K2CuP4O12 [P21/c]
functional: DFT-r2SCAN
calculated min. direct gap: 2.62 eV

cubic perovskite CsCdBr3 [Pm-3m]
functional: DFT-HSE06
calculated min. direct gap: 2.42 eV
observed: CsCdBr3 (P63/mmc): optical gap 4.1 eV (experimental value quoted from earlier work)

CuCdGaS3 [P-4]
functional: DFT-HSE06
calculated min. direct gap: 1.87 eV
calculated band gap with SOC: 1.86 eV

double perovskite Ba2YSbO6
functional: DFT-HSE06
calculated min. direct gap: 5.69 eV
calculated band gap with SOC: 5.69 eV

Rb2LiAsO4 [Cmc21]
functional: DFT-HSE06
calculated min. direct gap: 5.71 eV

SrTiO3 [R-3]
functional: DFT-HSE06
calculated min. direct gap: 5.42 eV
calculated band gap with SOC: 5.40 eV
observed: SrTiO3 (cubic perovskite): smallest direct gap 3.75 eV (Γ-Γ); SrTiO3 (perovskite): band gap 3.2 eV (n-type anode, band-gap light photon energy)

ScB3O6 [C2]
functional: DFT-HSE06
calculated min. direct gap: 6.53 eV

K2Lu(CO3)(PO4) [P21/m]
functional: DFT-HSE06
calculated min. direct gap: 6.30 eV
calculated band gap with SOC: 6.22 eV

CuHgSI [Pna21]
functional: DFT-HSE06
calculated min. direct gap: 1.75 eV
calculated band gap with SOC: 1.69 eV

UCl4F [I4/m]
functional: DFT-HSE06
calculated min. direct gap: 3.64 eV
calculated band gap with SOC: 3.24 eV

HgGa4As4S [R3m]
functional: HSE06+D3
calculated min. direct gap: 1.29 eV
calculated band gap with SOC: 1.18 eV
mass density: 5.98 g/cm³
formation energy with respect to competing phases: 15 meV/atom

cadmium zinc telluride CdZnTe2 [P-4m2]
functional: DFT-HSE06
calculated min. direct gap: 1.82 eV
calculated band gap with SOC: 1.52 eV

CsCd(NO2)3 [R3]
functional: DFT-HSE06
calculated min. direct gap: 4.23 eV
calculated band gap with SOC: 4.20 eV

praseodymium palladium oxide Pr2PdO4 [Cmce]
functional: r²SCANh
remark: 4f levels left out
calculated min. direct gap: 1.13 eV

Cu2InAlTeS3 [P1]
functional: DFT-HSE06
calculated min. direct gap: 1.70 eV

barium copper phosphide BaCuP [P63/mmc]
functional: DFT-HSE06
calculated min. direct gap: 0.94 eV
mass density: 5.45 g/cm³
formation energy with respect to competing phases: -86 meV/atom

calcium indium phosphide CaIn2P2 [P63/mmc]
functional: DFT-HSE06
calculated min. direct gap: 1.29 eV
calculated band gap with SOC: 1.13 eV
mass density: 4.45 g/cm³
formation energy with respect to competing phases: -56 meV/atom

barium aluminum titanium oxide BaAl2Ti2O8 [P-3]
functional: DFT-HSE06
calculated min. direct gap: 6.60 eV
calculated band gap with SOC: 6.57 eV

strontium protactinium oxide Sr2PaO4 [Pbam]
functional: DFT-HSE06
calculated min. direct gap: 1.20 eV

calcium gadolinium aluminum oxide CaGdAlO4 [I4mm]
functional: DFT-HSE06
calculated min. direct gap: 4.98 eV
observed: CaGdAlO4 (I4/mmm): band gap 4.5 eV (single crystal)

praseodymium zirconium oxide Pr2Zr2O7 [Fd-3m]
functional: DFT-HSE06
remark: 4f levels left out
calculated min. direct gap: 5.33 eV

AgGaTeS [Cc]
functional: DFT-HSE06
calculated min. direct gap: 1.58 eV
calculated band gap with SOC: 1.50 eV
mass density: 5.39 g/cm³
formation energy with respect to competing phases: 30 meV/atom

pyrochlore Gd2Ru2O7
functional: DFT-HSE06
calculated min. direct gap: 1.77 eV

Sr3Al2O6 [I4/mmm]
functional: DFT-HSE06
calculated min. direct gap: 3.87 eV
calculated band gap with SOC: 3.65 eV
observed: Sr3Al2O6 (Pa-3): band gap 6.3 eV